PBEsol gives WZr5 (C2/m) (same cell size and shape as Ta5W) a near-Fermi-level density of states (DOS, window half-width ≈ 0.2 eV) of 1.205 states/eV per atom.

MACE-MPA-0 (machine-learned potential) gives Au4CaBaSi4 (Cmmm) a lowest q = 0 optical phonon frequency ν_opt (minus sign if imaginary) of 32.72 cm^-1.

PET-OMAD-S (machine-learned potential) gives Al3Ga2InAs6 (Pmm2) an average lattice thermal conductivity at 300 K of 14.37 W m⁻¹ K⁻¹ and a direction-averaged lattice contribution to the thermal conductivity at 300 K with every element isotopically pure of 14.44 W m⁻¹ K⁻¹.

HISS gives Al2Ir3Ta (P4/mmm) a near-Fermi-level density of states (DOS, window half-width ≈ 0.4 eV) of 0.236 states/eV per atom.

PBEsol predicts that NiAl2 (Immm) has a cell volume per atom of 14 Å³/atom.

PBEsol gives SrAlInSnO6 (R3) (remark: without LO-TO splitting) a highest optical phonon frequency at Γ of 662 cm^-1.

PET-MAD-S 1.6 (machine-learned potential) gives Au6PdAg (I4/mmm) a lowest q = 0 optical phonon frequency ν_opt (minus sign if imaginary) of 53.79 cm^-1.

LDA predicts that Ta3Te (Pm-3n) (remark: without LO-TO splitting) has a highest optical phonon frequency at Γ of 231 cm^-1.

r²SCAN+rVV10 gives FeLaGe3 (I4mm) a near-Fermi-level density of states (DOS, window half-width ≈ 0.2 eV) of 0.477 states/eV per atom.

PBEsol gives Ta3C2 (P4/mbm) a bulk modulus K of 304 GPa.

N12 gives Ni2VSi2 (I4/mmm) a magnetic moment per atom of 0.1 μB/atom.

BEEF-vdW predicts that CoZnSn2O6 (R3) has an E_form of -1.4 eV per atom.

PET-MAD-S 1.6 (machine-learned potential) predicts that Ba3Mg3SbAs2H3 (R3) has a vt (polycrystal) of 2.366 km s⁻¹ and an elastic Debye temperature θD of 271.4 K.

r²SCAN+D3(BJ)-ATM predicts that vanadium aluminum carbide MAX phase ((10-10) plane strained biaxially by -1.5%) has a cell volume per atom of 11 Å³/atom.

r²SCAN predicts that AlPt4 (I4/m) has a lattice constant a of 6.142 Å, a lattice constant c of 3.976 Å, a D_calc of 17.87 g/cm³, an average nearest-neighbour interatomic distance of 2.718 Å and a mean separation ⟨d⟩ between platinum and its 12 closest neighbors of 2.770 Å.

PBEsol predicts that Cu2Ca (Imma) (same cell size and shape as CaAu2) has a lowest q = 0 optical phonon frequency ν_opt (minus sign if imaginary) of -52.50 cm^-1.

PBEsol gives Ga2In2S5Se (C2) (-4.5% strain applied along the [100] axis) a lowest q = 0 optical phonon frequency ν_opt (minus sign if imaginary) of 53.27 cm^-1.

PBEsol gives Zr3HfCN3 (I4mm) an E_form of -1.7 eV per atom.

HSE06 gives fcc platinum a calculated VBM–CBM gap of 0.0 eV. Experimentally, it has a band gap of 0 eV (a metal, no gap).

LDA gives YScCu2Ga2 (P-3m1) (at 3 GPa) a cell volume per atom of 16 Å³/atom.

r²SCAN predicts that In4P2AsSb (P3m1) has a cell volume per atom of 29 Å³/atom.

PBEsol gives SrLu2O4 (Cmcm) a calculated VBM–CBM gap of 2.8 eV.

PBEsol predicts that Al3NiCoRu (P4mm) (+2% biaxial (001) strain at constant perpendicular cell length) has a bulk resistivity at room temperature of 11 μΩ-cm.

PET-OMAD-S (machine-learned potential) predicts that Sn3Si7 (I-4m2) (at 1.5 GPa) (remark: without LO-TO splitting) has a highest optical phonon frequency at Γ of 477 cm^-1.

MACE-MPA-0 (machine-learned potential) gives K3ScNb2O8 (P-3m1) an E_form of -2.7 eV per atom.

PET-OMat-S (machine-learned potential) gives Co6TiZr2Ge3 (Immm) a cell volume per atom of 13 Å³/atom.

PBEsol+DMFT gives infinite-layer CuCaO2 a largest local d moment surviving at long times in the paramagnet of 0.235 Bohr magnetons, a max. d-shell μ_inst of 0.792 Bohr magnetons and a mass enhancement m*/m of 2.071.

PBEsol+DMFT gives Mn3NiN (manganese nickel nitride) (P-4m2) a largest local d moment surviving at long times in the paramagnet of 2.298 Bohr magnetons and a max. d-shell μ_inst of 2.871 Bohr magnetons.

r²SCAN predicts that FeV3 (Pm-3n) ((001) plane strained biaxially by -0.75%) has a D_calc of 7.125 g/cm³, an average nearest-neighbour interatomic distance of 2.365 Å, a minimum distance from V to its nearest neighbors of 2.290 Å, a distance from V to its farthest first-shell neighbor of 2.828 Å and a strain perpendicular to the (001) plane of 0.465 %.

MACE-MPA-0 (machine-learned potential) predicts that Sc4Ba3O9 (R-3) has a C44 of 40.63 GPa, a polycrystalline Poisson's ratio ν (Hill average) of 0.279, a polycrystalline longitudinal elastic wave velocity vl of 6.285 km s⁻¹, a vt (polycrystal) of 3.479 km s⁻¹ and an elastic Debye temperature θD of 469.5 K.

PET-OMAD-S (machine-learned potential) gives OsGa3 (P42/mnm) (at 3 GPa) a cell volume per atom of 17 Å³/atom.

PBEsol gives PtTe2 (platinum ditelluride) (P-3m1) ((0001) plane strained biaxially by -2.4%) (remark: doubtful: it relaxed to a cell whose proportions differ from the given one's by over 8%) a near-Fermi-level density of states (DOS, window half-width ≈ 0.2 eV) of 0.441 states/eV per atom, an average Fermi velocity of 5.948 10⁵ m/s, a ΔE vs. the undeformed cell of 15.19 meV atom⁻¹ and a mean in-plane normal stress in the tension-positive convention of -4.064 GPa.